tetragonal FeCo2Ni9 (No. 123), at 8 GPa | PBEsol+SOC | computed E_g: 0.00 eV
Sc3CuO (Cmcm), at 6 GPa | LDA | computed E_g: 0.00 eV
LiCuBi2O2S2 (P-4m2) | WC | computed E_g: 0.74 eV
tetragonal K3Cd2F7 (No. 139), in the K3Zn2F7 lattice | GW (G₀W₀@HSE06) | computed E_g: 7.18 eV
tetragonal Co2NiCu (No. 99) | r²SCAN | computed E_g: 0.00 eV
Zn2SeTe (Cm), on the lattice of Mn2SeTe | MGGAC | computed E_g: 1.51 eV; vs experiment: unstrained ZnSe0.5Te0.5 (alloy, F-43m): band gap = 2.3 eV
hexagonal LiNbTe2 (No. 194) | MN12-SX | computed E_g: 1.02 eV
hexagonal ordered Mg6ZnIn1.5Ga0.5 (No. 174), biaxial ε_∥ = +3%, (10-10) plane | PBEsol | computed E_g: 0.00 eV
triclinic MgLi2SiS2Se2 (No. 1) | HSE06 | computed E_g: 3.85 eV
AlB2-type molybdenum diboride, +0.5% strain applied along the [1-100] axis | HSE06 | computed E_g: 0.00 eV; vs experiment: unstrained MoB2 (hexagonal, P6/mmm): band gap = 0 eV (metallic, no gap)
rhombohedral ordered Cd0.2Hg0.2Zn0.6Te (No. 160) | HSE06 | computed E_g: 1.17 eV
BaTl2O4 (Cmcm), +1.5% uniaxial strain along [001] | HSE06 | computed E_g: 0.81 eV
tetragonal K4Cd4As2BiSb (No. 107), biaxial ε_∥ = -1.2%, (110) plane | PBEsol | computed E_g: 0.00 eV
cubic vanadium(III) fluoride (No. 221), +−+− spin arrangement | HSE06 (remark: doubtful: the cells may be in different spin or electronic states, so their differences needn't come from the stated change) | computed E_g: 2.83 eV
Y5ScPt3Pd3 (Imm2) | EV93 | computed E_g: 0.00 eV
HfTiNbPb (P4mm) | HSE06 | computed E_g: 0.00 eV
rhombohedral Hf5ZrS3 (No. 146) | MS-B86bl | computed E_g: 0.00 eV
tetragonal SiGe4C3 (No. 121), biaxial ε_∥ = +1.5%, (100) plane | HSEsol | computed E_g: 0.93 eV
Sr4Ca4Mg3Ag (P1), at 2 GPa | PBEsol | computed E_g: 0.00 eV
trigonal ordered Zr0.5Ti0.5SeTe (No. 156) | LDA | computed E_g: 0.00 eV
orthorhombic Mg2Pb3Se3S2 (No. 44), +1.5% strain applied along the [100] axis | HSE06 | computed E_g: 1.28 eV
tetragonal Ni7CuN2 (No. 123) | r²SCAN+SOC | computed E_g: 0.00 eV
AgSb2Cl12 (P-1) | HSE06+D3(BJ) | computed E_g: 0.00 eV
tetragonal CuBiTe2 (No. 122) | HSE06 | computed E_g: 0.45 eV
rhombohedral KBa2O6Br (No. 148), in the KBa2O6I lattice | r²SCAN50 | computed E_g: 6.79 eV
powellite (calcium molybdate) | HSE06@PBE | computed E_g: 5.23 eV; vs experiment: band gap = 4.76 eV (single crystal, optical absorption edge)
trigonal La3TiAl2O9 (No. 164), at 12 GPa | PBEsol+DMFT | computed E_g: 0.00 eV
monoclinic Ba2Sr2PbGeS8 (No. 6) | ωB97X | computed E_g: 7.13 eV
tetragonal ZrNbSi2Bi2 (No. 99), -2.4% strain applied along the [001] axis | PBEsol+DMFT | computed E_g: 0.00 eV
Zr3TaV8 (R3m) | HSE06 | computed E_g: 0.00 eV
triclinic C7H7FO4 (No. 2) | rVV10 | computed E_g: 2.46 eV
tetragonal CaCo2As2 (No. 139) | PBEsol+DMFT | computed E_g: 0.00 eV